First-principles data

compound & space group & system & functional & remark & result & observed \\
\hline
rhombohedral aluminium carbide & No. 166 & - & r2SCAN & - & average volume per atom 11.4 Å3/atom & volume = 11.42 Å³/atom (diffraction) \\
Ca$_{2}$Pt$_{9}$In$_{2}$Ga$_{6}$ & No. 166 & - & r2SCAN & - & theoretical electronic band gap 0.00 eV & - \\
Pd2BeSi & P21 & - & r2SCAN & - & K$_{0}$ 179 GPa & - \\
Ge$_{3}$TeSe$_{2}$ & No. 156 & - & r2SCAN+rVV10 & - & modulus of rigidity (G) 27 GPa; tensile modulus 67 GPa & - \\
La$_{2}$Bi$_{2}$O$_{7}$ & No. 227 & - & r2SCAN & the magnetic order is undecided & maximum local moment m$_{max}$ 0.05 μ_B; net magnetization 0.03 T; absolute spin polarisation at the Fermi level 33 % & - \\
CuZnO2 & P42/mmc & temperature: 300 & r2SCAN+U & - & four-phonon contribution to the total scattering rate of heat-carrying phonons at 300 K (BTE, r2SCAN+U) 11.0 %; mean free path at which the normalized cumulative κ$_{ph}$ reaches 0.5 at 300 K in r²SCAN+U BTE calculations 41.7 nm; Δκ$_{lat}$/κ$_{lat}$ on full isotopic enrichment of every element (r2SCAN+U, 300 K) 5.3 % & - \\
RbGa5SnP6 & P3m1 & - & HSE06 & - & theoretical electronic band gap 0.92 eV & - \\
K$_{3}$Zn$_{7}$TlSn$_{6}$Sb$_{10}$ & No. 161 & temperature: 300 & r2SCAN & - & maximum directional lattice thermal conductivity at 300 K from the Boltzmann transport equation with r2SCAN 0.31 W/mK; isotopically pure average lattice thermal conductivity at 300 K (r2SCAN, BTE) 0.31 W/mK; four-phonon scattering fraction for heat-carrying modes at 300 K from the Boltzmann transport equation with r2SCAN 26.0 %; phonon mean free path at 50% cumulative lattice thermal conductivity at 300 K (BTE, r2SCAN) 3.9 nm; κ$_{L}$ along a at 300 K (BTE, r2SCAN) 0.30 W/mK; lattice contribution to the thermal conductivity along b at 300 K (Boltzmann transport, r2SCAN meta-GGA) 0.30 W/mK & - \\